First-principles data

Crystal	Symmetry	System	experiment	Theory	Remark	Result
ZrSnS2Se2	P3m1	-	-	DFT (LDA)	-	theoretical energy gap between occupied and unoccupied states 0.019 eV
Pd3P2S8	P-3m1	-	a = 6.836, c = 7.239 Å (trigonal, single crystal)	r²SCAN+D3(BJ)	-	unit-cell parameter a 6.866 angstrom; c-axis length 7.227 angstrom; crystal density 3.589 g/cm3; mean nearest-neighbour (NN) spacing 2.100 angstrom; mean layer spacing 7.227 angstrom
HfSn4S10	C2/m	sheet, 2 layers	-	DFT (LDA)	doubtful: the k-mesh, or the interpolation on it, may be too coarse	theoretical bandgap 0.95 eV
ordered Ta0.5Nb0.5W	C2/c	-	-	DFT (LDA)	-	density of states N(E) averaged over approximately E_F ± 0.2 eV 0.728 states/eV per atom
α-Fe	-	-	saturation moment per atom 2.2 μB (bcc)	DFT-PBEsol	-	net spin moment 2.11 μ_B/atom
(11-20) Si3C surface	R3m	9.9 Å slab	-	DFT-PBEsol	-	density of states N(E) averaged over approximately E_F ± 0.2 eV 0.307 states/eV per atom
CdSnI3Br	Cm	-	-	DFT (LDA)	-	orientationally averaged effective hole mass (harmonic average) 0.810 mₑ
(001) rutile MgF2 surface	P4_2/mnm	4.6 Å slab	-	DFT-r2SCAN	-	ionization potential (IP) 7.95 eV
PbSi2	P3m1	(11-20) surface, 6.3 Å film	-	RPBE	-	E_surf 0.46 J/m²
4H-Ge	P6_3/mmc	neutral monovacancy (V_{Ge}) (site 1 of 2), 72-atom host supercell, chemical potentials taken from the elemental phases	-	DFT-PBEsol	doubtful	defect formation energy 1.87 eV
TlGaSSe	P-6m2	S-site As (As_{S}), on 1 of 8 sublattice sites	-	DFT (LDA)	doubtful: it includes the strain energy of another functional's geometry	ΔE_sub 1.28 eV
Ba2SrTi3O9	Pmm2	neutral O vacancy (site 1 of 6), 30-atom cell	-	optB88-vdW	doubtful: the moment doesn't fit the electron count, so bands are partly filled on this k-mesh	theoretical widest DOS gap near the Fermi level E_F 1.982 eV; theoretical energy gap between occupied and unoccupied states 0.000 eV
Sn3PbSeS3	P4/mmm	-	-	PET-OMat-S (machine-learned potential)	doubtful: the cell and its end members may not have kept one structure	E_mix (ref. Sn3PbSe4 and Sn3PbS4, both Pm-3m) 12.95 meV/atom
moncheite (PtTe2)	-	Te-site Br (Br_{Te}), on 1 of 18 sublattice sites	-	DFT-PBEsol	-	ΔE_sub 0.33 eV
(110) zinc-blende Si0.5Ge0.5 surface	-	H-passivated thin film, t = 21.8 Å	-	DFT (LDA)	-	ionization potential (IP) 4.37 eV
CsSrCl3 (cesium strontium chloride)	Cmcm	(110) facet, 4.1 Å slab	-	DFT-PBEsol	-	mean nearest-neighbour (NN) spacing 2.864 angstrom; z_max − z_min of the slab's atomic positions 2.537 angstrom; shortest interatomic distance d_min 2.717 angstrom
YOI	P4/nmm	-	-	PBE+D3(BJ)	-	theoretical smallest valence-to-conduction band gap at the same k-point 3.636 eV
(010) ordered TiSi0.5Ge0.5 surface	C2/m	5.5 Å slab	-	DFT-PBE	-	WF 4.04 eV
ordered In0.8Ga0.2P0.6As0.4	Cm	neutral P self-interstitial (P_{i}), 30-atom host supercell, chemical potentials taken from the elemental phases	-	DFT-r2SCAN	doubtful: it includes the strain energy of another functional's geometry	defect formation energy 2.28 eV
Nb2CSb MAX phase	-	-	-	DFT-r2SCAN	-	density of states N(E) averaged over approximately E_F ± 0.2 eV 0.511 states/eV per atom
ordered TiMo0.25W0.75CN	P3m1	-	-	MACE-MPA-0 (machine-learned potential)	-	elastic tensor component C44 21.88 GPa; highest zone-center phonon frequency of the computed cell 462.5 cm⁻¹; E_mix (ref. TiWCN and TiMoCN, both P3m1) 2.890 meV/atom; Poisson's ratio (Hill) 0.384
Cd5ZnSe6	R3	Bi substituting for Cd (site 2 of 3), 1 in 10	-	DFT-PBEsol	doubtful: the moment doesn't fit the electron count, so bands are partly filled on this k-mesh	total spin moment per cell 0.778 μB; maximum spin magnetic moment on a single atom 0.172 μB
ordered WS1.5Te0.5	P3m1	neutral Te-site vacancy (V_{Te}), 24-atom host supercell, chemical potentials taken from the elemental phases	-	optB88-vdW	doubtful: it includes the strain energy of another functional's geometry	defect formation energy 0.54 eV
Hf4TiCrC2N4	Amm2	-	-	DFT (LDA)	doubtful	net spin moment 0.19 μ_B/atom
GeSiCSn	P3m1	-	-	DFT-PBE	-	ΔE_f 0.41 eV/atom
CaF2	Fm-3m	(111) surface, 12.5 Å film	CaF2 (Fm-3m): ionisation energy 11.96 eV (printed as work function, Fermi energy plus half the gap)	DFT-r2SCAN	-	ionization potential (IP) 8.51 eV
In4NPAs2	P1	N-site S (S_{N}), on 1 of 4 sublattice sites	-	DFT-PBE	doubtful: the average over energy may be far from the value at the Fermi level itself, and can even change the other way	density of states N(E) averaged over approximately E_F ± 0.4 eV 0.092 states/eV per atom
(11-20) ordered In0.4Ga0.2Al0.4As surface	R3m	6.2 Å slab	-	vdW-DF-cx	doubtful: it includes the strain energy of another functional's geometry	E_surf 0.77 J/m²
ordered Ge1.5Si1.5N4	C2	Si-site Ga (Ga_{Si}) (site 2 of 2), on 1 of 6 sublattice sites	-	r²SCAN+D3(BJ)	-	total spin moment per cell 1 μB; maximum spin magnetic moment on a single atom 0.082 μB
ordered Co2Hf0.5Zr0.5Si1.5Ge0.5	Amm2	-	-	MACE-MPA-0 (machine-learned potential)	-	incompressibility 181 GPa
MoTaS2Se2	P-6m2	I substituting for S, 1 in 8	-	PBE+D3(BJ)	-	ΔE_sub 0.50 eV
SnPb2CGe2	I-4m2	(100) surface, 8.3 Å film	-	DFT-PBEsol	-	E_surf 0.62 J/m²